First-principles data

Mg2GdNi9 (No. 166) was studied in DFT-PBEsol, where its unit cell dimension a equals 4.788 Å and its c equals 23.34 Å.
Within hybrid DFT (HSE06), antimony on the magnesium site in Mg2TeO5 (No. 15) (on 1 of 12 sublattice sites) is found to have a unit cell dimension a of 10.62 Å, a lattice constant b of 5.216 Å, a c of 7.215 Å, a mean dopant–neighbour distance over the 6 closest atoms of 2.269 Å and a per-atom volume change ΔV/V0 of 3.736 %.
Within DFT-PBEsol, PbCl2-type calcium fluoride is found to have a unit cell dimension a of 5.904 Å, a lattice constant b of 3.564 Å and a c of 6.952 Å. In the lab, it shows a = 6.018, b = 3.614, c = 7.023 Å (single crystal, single-crystal X-ray diffraction, on the paper's own axes).
Within DFT-PBEsol, MgZn3S2Te2 (No. 6) is found to have a unit cell dimension a of 6.614 Å, a lattice constant b of 4.057 Å, a c of 7.223 Å, a density ρ of 4.625 g/cm³, an average nearest-neighbor distance of 2.426 Å and a conventional unit cell angle β of 90.47 degrees.
Vanadium on the hafnium site in HfSnSe2Te2 (No. 164) (on 1 of 4 sublattice sites) was studied in r2SCAN+D3(BJ), where its unit cell dimension a equals 3.852 Å, its c equals 13.02 Å, its mean dopant–neighbour distance over the 6 closest atoms equals 2.785 Å and its per-atom volume change ΔV/V0 equals -1.766 %.
CaZn7O8 (No. 156) was studied in hybrid DFT (HSE06), where its unit cell dimension a equals 6.644 Å and its c equals 5.283 Å.
Within DFT (r2SCAN), Sr substituting for Ba in BaYAgTe3 (Cmcm) (1 in 6) is found to have a unit cell dimension a of 4.516 Å, a lattice constant b of 15.07 Å, a c of 11.49 Å, a mean dopant–neighbour distance over the 10 closest atoms of 3.667 Å and a per-atom volume change ΔV/V0 of -0.792 %.
Ca2Pd4Ge3Si (P-4m2) was studied in DFT (r2SCAN), where its unit cell dimension a equals 4.230 Å and its c equals 10.29 Å.